Simulation summary

SCAN gives Ni2PdPtSi4 in Pm, no. 6 (+3% uniaxial strain along [010]) a density of states within about 0.2 eV of the Fermi level of 0.240 states/eV per atom.
DFT (PBEsol) gives CoMoSi in F-43m, no. 216 (-2% biaxial strain in the (001) plane) a density of states within about 0.2 eV of the Fermi level of 1.360 states/eV per atom, a mean Fermi velocity of 1.905 10⁵ m/s, a spin polarisation near the Fermi level of 26.12 %, a largest spin moment on one atom of 0.267 μB, an energy relative to the unstrained cell of 12.76 meV/atom and a mean in-plane stress, positive in tension of -7.342 GPa.
PBE+D3(BJ) predicts that 1T-TiSe2 in P-3m1 has a density of states within about 0.2 eV of the Fermi level of 0.315 states/eV per atom, a mean Fermi velocity of 4.198 10⁵ m/s, a shear modulus (Hill average) of 31.20 GPa, a Young's modulus (Hill average) of 75.82 GPa, an elastic constant C11 of 117.6 GPa and an elastic constant C12 of 25.62 GPa. In experiments on it, the C11 is 120 GPa and the C12 is 42 GPa.
DFT (PBEsol) predicts that AlGaNP in Pmm2, no. 25 (-1.5% uniaxial strain along [100]) (remark: doubtful) has a density of states within about 0.2 eV of the Fermi level of 0.067 states/eV per atom.
DFT (PBEsol) predicts that BIn2Sb3 in P-3m1, no. 164 (-1% biaxial strain in the (11-20) plane) has a density of states within about 0.2 eV of the Fermi level of 0.446 states/eV per atom and a mean in-plane stress, positive in tension of -1.081 GPa.
DFT (PBEsol) gives GaP2Sb in P-4m2, no. 115 (on the lattice of GaAlP2) a density of states within about 0.2 eV of the Fermi level of 0.588 states/eV per atom and a mean Fermi velocity of 6.054 10⁵ m/s.
DFT (PBEsol) gives body-centered cubic Mg a density of states within about 0.2 eV of the Fermi level of 0.425 states/eV per atom and a mean Fermi velocity of 11.01 10⁵ m/s.
r2SCAN meta-GGA gives Rb2Cu3S4 in Fmmm a density of states within about 0.2 eV of the Fermi level of 0.863 states/eV per atom.
DFT (PBE) predicts that BaEuAl8 in Cmmm (remark: doubtful) has a density of states within about 0.2 eV of the Fermi level of 0.363 states/eV per atom and a spin polarisation near the Fermi level of 26.13 %.
vdW-DF-C09 gives O5TiW in Amm2, no. 38 (-1.2% biaxial strain in the (001) plane) (remark: doubtful) a density of states within about 0.2 eV of the Fermi level of 0.095 states/eV per atom.
LAK gives CoGe4NiPt2 in Pm, no. 6 (+0.8% uniaxial strain along [100]) a density of states within about 0.2 eV of the Fermi level of 0.331 states/eV per atom.
DFT (PBE) predicts that La2FeAlO6 in P4/mmm (at 4.5 GPa) has a density of states within about 0.2 eV of the Fermi level of 0.265 states/eV per atom and a spin polarisation near the Fermi level of -57.60 %.
r2SCAN meta-GGA gives BCo3La in Pm-3m, no. 221 a density of states within about 0.2 eV of the Fermi level of 0.484 states/eV per atom, a spin polarisation near the Fermi level of -74.93 % and a largest spin moment on one atom of 0.411 μB.
r2SCAN meta-GGA predicts that B2 AuCd in Pm-3m (+1% biaxial strain in the (110) plane) has a density of states within about 0.2 eV of the Fermi level of 0.238 states/eV per atom, a mean Fermi velocity of 15.73 10⁵ m/s, an energy relative to the unstrained cell of 1.735 meV/atom and a mean in-plane stress, positive in tension of 1.595 GPa.
DFT-LDA predicts that ordered W0.25Mo0.75N in P-6m2, no. 187 has a density of states within about 0.2 eV of the Fermi level of 0.350 states/eV per atom, a shear modulus (Hill average) of 240.0 GPa, a Young's modulus (Hill average) of 600.9 GPa, an elastic constant C11 of 678.3 GPa, an elastic constant C12 of 248.8 GPa and an elastic constant C13 of 238.9 GPa.
LAK predicts that MoS2 in P-3m1, no. 164 (on the lattice of MoSe2) has a density of states within about 0.2 eV of the Fermi level of 0.401 states/eV per atom.